First-principles data

Ge4S7O [P1, #1] by r2SCAN -> volume per atom 23.2 Å3/atom
BeMg3Te4 [Cm, #8], -1.5% [010] uniaxial strain by r2SCAN -> volume per atom 30.5 Å3/atom
SrAuAs [P63/mmc] by r2SCAN -> volume per atom 24.9 Å3/atom
HfNb2Mo3 [Cmmm, #65] by r2SCAN -> volume per atom 17.1 Å3/atom
Pt5AlSi [P4/mmm, #123] by PET-OMat-S (machine-learned potential) -> volume per atom 15.4 Å3/atom
Al2STe2 [Imm2] by WC -> volume per atom 28.8 Å3/atom
RbAu2SbSe4 [I222, #23], pressurized to 1.5 GPa by r2SCAN -> volume per atom 29.8 Å3/atom
Al3PAs2 [I-4m2, #119] by r2SCAN -> volume per atom 22.0 Å3/atom
ordered Ga2Se0.5S0.5Te2 [P1, #1] by GAM -> volume per atom 32.6 Å3/atom
MgCdZn2O4 [P-42m] by r2SCAN -> volume per atom 12.8 Å3/atom
YRu2Ga2B [P4/mmm, #123] by SevenNet-l3i5 (machine-learned potential) -> volume per atom 15.9 Å3/atom
BaLaPd2P2 [P-3m1, #164], pressurized to 1.5 GPa by r2SCAN+SOC -> volume per atom 22.4 Å3/atom
ScB3As4 [P-4m2, #115] by HSE06 -> volume per atom 16.1 Å3/atom
Cd2HgS3 [P6_3mc, #186] by Stillinger-Weber (force field) -> volume per atom 24.9 Å3/atom
HfSe [P-6m2, #187] by r2SCAN -> volume per atom 19.3 Å3/atom
4Hb-tantalum disulfide [P6_3/mmc, #194] by r2SCAN+D3(BJ) -> volume per atom 19.2 Å3/atom [lab value: TaS2 (Fmm2): volume = 35.06 Å³/atom (diffraction)]
zinc blende ZnO, -1.6% [110] uniaxial strain by PBEsol -> volume per atom 11.7 Å3/atom [lab value: unstrained ZnO (P63mc): volume = 11.90 Å³/atom (298 K, diffraction)]
tetragonal germanium dioxide by vdW-DF-C09 -> volume per atom 9.7 Å3/atom [lab value: volume = 9.20 Å³/atom (diffraction)]
Li2Ca2Br3Cl3 [P1] by HSE06 -> volume per atom 26.4 Å3/atom
CaCu5-type SrPt5 by HSE06 -> volume per atom 18.6 Å3/atom [lab value: volume = 18.35 Å³/atom (diffraction)]
VTaNbIr [F-43m, #216] by PET-OMAD-S (machine-learned potential) -> volume per atom 15.3 Å3/atom
CaLiPb [I4/mmm, #139] by WC -> volume per atom 26.8 Å3/atom [lab value: CaLiPb (P-6m2): volume = 25.73 Å³/atom (293 K, diffraction)]
Fr2Tl2I3Br [Pm] by PET-MAD-S 1.6 (machine-learned potential) -> volume per atom 49.5 Å3/atom
La2CoGa [R3m, #160] by PET-OMat-S (machine-learned potential) -> volume per atom 25.9 Å3/atom
NaInF2Cl2 [P4/mmm, #123] by HSE06 -> volume per atom 23.2 Å3/atom
Au3In [I4/mmm, #139] by r2SCAN -> volume per atom 18.4 Å3/atom [lab value: Au3In (Pmmn): volume = 17.98 Å³/atom (diffraction)]
MgTaCu2 [Pmmm, #47] by vdW-DF-C09 -> volume per atom 14.5 Å3/atom
Cu2CdTiS4 [I-42m, #121], -0.5% [100] uniaxial strain by PBEsol -> volume per atom 19.5 Å3/atom
ordered In0.25Al0.75P0.5Sb0.5 [R3m, #160], +0.5% biaxial strain parallel to (0001) by PBEsol -> volume per atom 26.1 Å3/atom
BaIrRhC2 [I-4m2] by LDA -> volume per atom 15.5 Å3/atom
anatase titanium dioxide [I4_1/amd, #141] by PBEsol -> volume per atom 11.3 Å3/atom [lab value: volume = 11.36 Å³/atom (diffraction)]
AgScGeS4 [I-4, #82] by r2SCAN -> volume per atom 25.2 Å3/atom